DFT results

| crystal | symmetry | case | method | remark | result | measured |
|---|---|---|---|---|---|---|
| Nb5Ru | P4/mmm, No. 123 | - | DFT-r2SCAN | - | formation energy from the elements -0.16 eV atom⁻¹ | - |
| TlAuS2 | Cmcm, No. 63 | - | DFT-PBEsol | doubtful: it relaxed to a cell whose proportions differ from the given one's by over 8% | cell volume per atom 27.2 A^3/atom | - |
| InGa5Te3Se3 | Cm, No. 8 | - | HSEsol | - | calculated direct gap Eg,dir 1.594 eV | - |
| Ta2NbMo3 | R-3m, No. 166 | - | PET-MAD-S 1.6 (machine-learned potential) | - | incompressibility 181 GPa | - |
| Sn2H2Cl4 | P21/c, No. 14 | +2% biaxial strain in the (001) plane | r²SCAN+rVV10 | - | cell volume per atom 25.0 A^3/atom | - |
| PtCu2Al3 | P-3m1 | - | DFT-PBEsol | - | cell volume per atom 13.3 A^3/atom | - |
| TiV4 | Fmmm, No. 69 | - | DFT-r2SCAN | - | calculated energy band gap 0.00 eV | - |
| VCo2Pb | Fm-3m | - | DFT-PBEsol | - | volumetric mass density 11.37 g/cm^3; average nearest-neighbor distance 2.613 Å; unit-cell parameter a 6.035 Å; average distance from the Pb site to its 8 nearest neighbors 2.613 Å | - |
| Hf2Zr2SSe7 | P3m1, No. 156 | +3% biaxial strain in the (0001) plane, other dimensions held | DFT (LDA) | - | calculated direct gap Eg,dir 0.983 eV | - |
| TiW2Al5 | P4/mmm, No. 123 | -0.5% uniaxial strain along [110] | DFT-r2SCAN | - | average Poisson strain 0.110 % | - |
| FeN3O3Br | P63mc, No. 186 | at 3 GPa | r²SCAN+rVV10 | doubtful | conduction-band effective mass 4.55 m0 | - |
| Po (polonium) | P3221, No. 154 | - | DFT-PBEsol | - | lowest q = 0 optical phonon frequency ν_opt (minus sign if imaginary) 46.29 1/cm | - |
| Y2Se3 (yttrium(III) selenide) | P-3m1, No. 164 | +2.25% shear strain between [1-100] and [0001] | GW (G0W0@PBEsol) | - | calculated direct gap Eg,dir 2.414 eV; median of the energy distribution of optical transitions 5.386 eV | - |
| LaAuCuGa2 | P4/nmm, No. 129 | +1% biaxial strain in the (001) plane | DFT-PBEsol | - | mean density of states in a window of roughly ±0.2 eV centred on EF 0.593 states/eV per atom; direction-averaged in-plane stress σip (positive for tension) 1.158 GPa | - |
| scheelite-type calcium molybdate | - | at 4 GPa | DFT-HSE06 | - | relative change in volume ΔV/V0 -4.486 % | - |
| CsCl-type nickel monoaluminide | - | - | DFT-PBEsol | - | mean density of states in a window of roughly ±0.2 eV centred on EF 0.408 states/eV per atom; Fermi velocity averaged over the Fermi surface 7.200 10⁵ m/s; G_VRH 79.20 GPa; Young's modulus (Voigt–Reuss–Hill average) 206.2 GPa; Poisson's ratio νH in the Hill approximation 0.302; polycrystalline longitudinal sound velocity 6.780 km/s | shear modulus = 71.5 GPa (polycrystal, 295 K), Young's modulus = 206 GPa (B2), Poisson's ratio = 0.318 (ultrasonic pulse-echo) |